Simulation summary

- CdSiO3 (cadmium metasilicate) (space group R32, rhombohedral), zinc dopant on a cadmium site, site fraction 1/8: DFT-PBE lattice parameter a 5.260 Å, lattice parameter c 13.07 Å, doped-site bond distance d_avg, averaged over the 3 nearest neighbours 1.914 Å, relative change in volume per atom -1.051 %
- TiPt8 (space group I4/mmm, tetragonal), neutral platinum vacancy (next to 10 Pt and 2 Ti), Pt-rich case, periodic cell with 27 atoms: PET-OMat-S (machine-learned potential) formation energy E_f 1.18 eV
- β-iron monoboride, (001) surface, film 8.0 angstroms in thickness: BLYP workfunction 4.20 eV [measured: FeB (Pnma): work function = 3.6 eV]
- CsCl-type MnHg (space group Pm-3m), neutral Mn vacancy, 32-atom cell, Hg-rich: DFT-PBE formation energy E_f 0.24 eV
- Ag3PS4 (silver thiophosphate) (space group Pmn21, orthorhombic): DFT-PBEsol lattice parameter a 7.537 Å, b-axis length 6.781 Å, lattice parameter c 6.450 Å, calculated density 4.865 g cm⁻³, average distance from each atom to its closest neighbor 2.220 Å, mean separation ⟨d⟩ between phosphorus and its 4 closest neighbors 2.069 Å [measured: a = 7.638, b = 6.853, c = 6.498 Å (single crystal, 296 K, single-crystal XRD, on the paper's own axes)]
- Ti3Co3SiGe2 (space group P-6, hexagonal): PW91 magnetization M 0.02 μB/atom
- PtSe2 (platinum diselenide), ultrathin sheet: DFT-PBEsol EA 4.33 eV
- KAgSiO3 (space group C2/c, monoclinic): DFT-PBE (remark: doubtful: it includes the strain energy of another functional's geometry) heat of formation -1.75 eV atom⁻¹
- HfPt2SeTe5 (space group P3m1), I substituting for Te (site 4 of 5), 1 in 20: PBE+D3(BJ) (remark: doubtful) N(E) within ~0.4 eV of E_F 0.359 states/eV per atom
- LiBiO3 (lithium bismuthate) (space group R-3, rhombohedral), neutral bismuth vacancy, 40-atom supercell, elemental reference states: DFT-r2SCAN (remark: doubtful) formation energy E_f 9.86 eV
- SnSi5C6 (space group P3m1, trigonal), nitrogen dopant on a carbon site (site 3 of 6), 5.56% N doping: DFT-PBE computed max. energy gap near E_F 0.442 eV, computed HOMO-LUMO energy gap ΔE_HL 0.000 eV
- Mo2SSe3 (space group P-6m2), neutral Se vacancy (site 2 of 3), 36-atom cell: r2SCAN+D3(BJ) average outward movement of the atoms coordinating the defect site -0.032 Å, largest host-atom relaxation distance 0.050 Å
- Ga3As2Sb (space group Imm2, orthorhombic), (010) surface, film 12.3 angstroms in thickness: BLYP+D3(BJ) computed direct gap E_g,dir 0.677 eV
- Y2PtPdBi2 (space group R3m, rhombohedral), (11-20) surface, film 9.4 angstroms in thickness: DFT-PBE workfunction 3.25 eV
- AgIn (space group C2/m, monoclinic), (100) surface, film 11.9 angstroms in thickness: optB88-vdW (remark: doubtful: it includes the strain energy of another functional's geometry) surface energy γ 0.53 J m-2
- beta-Zr2N2S, (11-20) surface, film 5.4 angstroms in thickness: PET-OMAD-S (machine-learned potential) surface energy γ 1.57 J m-2
- CrCo (space group P4/mmm, tetragonal), (110) surface, film 8.6 angstroms in thickness: DFT-PBE (remark: doubtful) workfunction 4.63 eV
- ordered Hf0.5Ti0.5S2, neutral antisite hafnium on the titanium sublattice in a sheet, 36-atom supercell, elemental reference states: DFT-PBE formation energy E_f -0.86 eV
- luzonite AlGa3As4 (space group P-43m): DFT-PBEsol (remark: doubtful) static dielectric constant ε_0 15.4
- MnP (manganese phosphide) (space group Pnma, orthorhombic), (001) surface, film 11.6 angstroms in thickness: DFT-PBE (remark: doubtful) N(E) within ~0.2 eV of E_F 1.229 states/eV per atom
- MoCrS2Se2 (space group P3m1, trigonal), neutral selenium vacancy (next to 3 Cr), 24-atom supercell, elemental reference states: LAK (remark: doubtful: it includes the strain energy of another functional's geometry) formation energy E_f -1.11 eV
- CdAl2 (space group Immm, orthorhombic): MACE-MPA-0 (machine-learned potential) (remark: doubtful: it relaxed to a cell whose proportions differ from the given one's by over 8%) lowest ω_opt(Γ) (< 0 if imaginary) 75.59 cm-1
- Nb2O5 (niobium pentoxide) (space group Pmmn, orthorhombic), (010) surface, film 12.9 angstroms in thickness: DFT-r2SCAN VBM depth below vacuum 6.09 eV [measured: Nb2O5 (phase not stated): ionisation energy = 7.79 eV]
- GaAl2 (space group C2/m, monoclinic): DFT (LDA) computed bandgap 0.00 eV
- Nb2AsP (space group Pmm2): PET-OMAD-S (machine-learned potential) heat of formation -0.91 eV atom⁻¹
- Rh2O3 (space group R-3c), (0001) surface, 9.2 Å film: DFT-PBE (remark: doubtful: it includes the strain energy of another functional's geometry) surface energy γ 1.23 J m-2
- AlInGaPSb2 (space group C2221, orthorhombic): PET-MAD-S 1.6 (machine-learned potential) speed of sound (longitudinal, polycrystalline) 4.400 km/s, aggregate shear-wave velocity V_S 2.474 km/s, θ_D from elastic constants 270.7 K
- MoReS4, ultrathin sheet: DFT-PBEsol workfunction 4.53 eV
- CaFeSi2O6 (space group C2/c), N substituting for O (site 1 of 3), 8.33% N: DFT-r2SCAN cell spin magnetic moment 9.001 Bohr magnetons, highest spin magnetic moment among all atomic sites 3.908 Bohr magnetons
- PtNiSi2 (space group P4mm, tetragonal), (110) surface, film 4.6 angstroms in thickness: SevenNet-l3i5 (machine-learned potential) surface energy γ 0.92 J m-2
- AsSbSTe2 (space group C2/m, monoclinic): PBE+D3(BJ) calculated density 5.980 g cm⁻³, average distance from each atom to its closest neighbor 2.687 Å, lattice parameter a 19.16 Å, b-axis length 4.048 Å, lattice parameter c 6.986 Å, β (conventional cell) 97.19 °
- CuInSSe (space group P3m1), (11-20) surface, 8.0 Å film: WC VBM depth below vacuum 4.99 eV